DFT results

We ran EAM (force field) on Fe3Pt2Ni3 [P4mm] (under uniaxial strain of -4.5% in the [110] direction) and found that its energy relative to the unstrained cell is 11.91 meV/atom and its uniaxial stress, positive in tension is -8.418 GPa.
We ran PBE+U on LiCuV2O4 [Imma] and found that its volume is 10 Å³/atom.
When ordered CsCl0.5Br0.5 [R-3m] is calculated with TPSS (remark: doubtful), the hole mass (harmonic mean over directions) is 2.646 m_e.
When TiNbAlC [P-3m1] (under uniaxial strain of +1.2% in the [1-100] direction) is calculated with DFT-LDA, the mean transverse strain is -0.260 %.
When InTe [P63/mmc] is calculated with DFT-LDA (remark: doubtful), the mean Fermi velocity is 6.962 10⁵ m/s.
We ran DFT (PBEsol) on gamma-ZrH and found that its density is 6.026 g/cm³, its mean distance to the nearest neighbour is 2.025 Å, its lattice constant a is 3.194 Å, its lattice constant c is 4.984 Å and its mean distance from the Zr site to its 4 nearest neighbours is 2.025 Å. In the lab, it shows a = 3.243, c = 4.948 Å (diffraction).
When GaBAs2 [P-4m2] is calculated with DFT (PBEsol), the lowest optical phonon at the zone centre (negative if imaginary) is 108.9 cm⁻¹.
When ordered HgSe0.5Te0.5 [R3m] (P = 3 GPa) is calculated with vdW-DF-cx, the volume is 31 Å³/atom.